crystal	space group	system	theory	remark	result	expt.
Pb3Bi2Po2S4	No. 166	-	HSE06 hybrid DFT	-	calculated direct band gap 0.66 eV	-
Cu2ZnSiTeSe3	No. 1	-	HSE06+D3	-	calculated direct band gap 1.97 eV; calculated band gap with SOC 1.85 eV; volumetric mass density 5.59 g cm⁻³; formation energy ΔEcp relative to the most competing phases 13 meV/atom	-
Na2BaSi2O6	P21	-	HSE06 hybrid DFT	-	calculated direct band gap 6.16 eV	-
ScAlN2	No. 26	-	HSE06 hybrid DFT	-	calculated direct band gap 4.30 eV; volumetric mass density 3.43 g cm⁻³; formation energy ΔEcp relative to the most competing phases 195 meV/atom	-
RaMn2As2	I4/mmm	-	HSE06 hybrid DFT	-	calculated direct band gap 1.39 eV	-
Nd2W3O12	C2/c	-	HSE06 hybrid DFT	4f levels left out	calculated direct band gap 5.40 eV; calculated band gap with SOC 5.27 eV	-
NaLi2LaBi2	No. 164	-	HSE06 hybrid DFT	-	calculated direct band gap 1.28 eV; calculated band gap with SOC 0.00 eV	-
Cs4(TeO4)(SeO4)	No. 156	ISPIN = 1	HSE06 hybrid DFT	-	calculated direct band gap 4.99 eV; volumetric mass density 4.23 g cm⁻³	-
Cd(OH)2	No. 164	-	HSE06 hybrid DFT	-	calculated direct band gap 3.85 eV	-
Na2SrO2	No. 164	-	HSE06 hybrid DFT	-	calculated direct band gap 4.34 eV; calculated band gap with SOC 4.32 eV	-
Bi6O8S	No. 148	-	HSE06 hybrid DFT	-	calculated direct band gap 3.22 eV; calculated band gap with SOC 2.70 eV; volumetric mass density 8.11 g cm⁻³	-
Zn2TaN3	No. 36	-	HSE06 hybrid DFT	-	calculated direct band gap 3.55 eV; calculated band gap with SOC 3.46 eV	Zn2TaN3 (alloy, P63mc): band gap 2.4 eV (film, UV-Vis absorption)
Gd2Sn2O7	Fd-3m	-	HSE06 hybrid DFT	-	calculated direct band gap 4.53 eV	band gap 4.9 eV (experimental value quoted from Pei et al.)
Th3AsN3	No. 160	-	HSE06 hybrid DFT	-	calculated direct band gap 1.65 eV; calculated band gap with SOC 1.44 eV	-
AgAlS2	No. 156	-	r2SCAN meta-GGA	-	calculated direct band gap 2.40 eV	AgAlS2 (I-42d): band gap 3.13 eV (single crystal, room-temperature gap)
Mg3WO6	No. 14	-	HSE06 hybrid DFT	-	calculated direct band gap 4.70 eV; calculated band gap with SOC 4.62 eV	-